Simulation summary

Crystal  Space group  System  measured  Method  Remark  Result
cinnabar CdTe  P3121  -1.2% biaxial strain in the (10-10) plane  unstrained CdTe (F-43m): highest zone-centre phonon 141 cm⁻¹ (Raman scattering)  r²SCAN  without LO-TO splitting  highest optical phonon frequency at Γ 167 cm⁻¹
cubic Ga₃Ge  Fm3̄m, cubic  -  -  HSE  -  volume 18.7 Å³/atom